Simulation summary

Formula  Space group  Case  Method  Result  expt.
YBi2O4Cl  P4/mmm  Cd substituting for Bi, 25% Cd  DFT (r2SCAN)  lattice constant a 3.878 Å; lattice parameter c 8.832 Å; volume change per atom -0.878 %  -
β-TaNO  P2₁/c  (010) surface plane, thickness t = 5.0 Å  DFT (PBEsol)  calculated lowest direct band-gap energy E_dir 0.675 eV  bulk TaNO (P21/c): smallest direct gap 2.67 eV (powder, optical)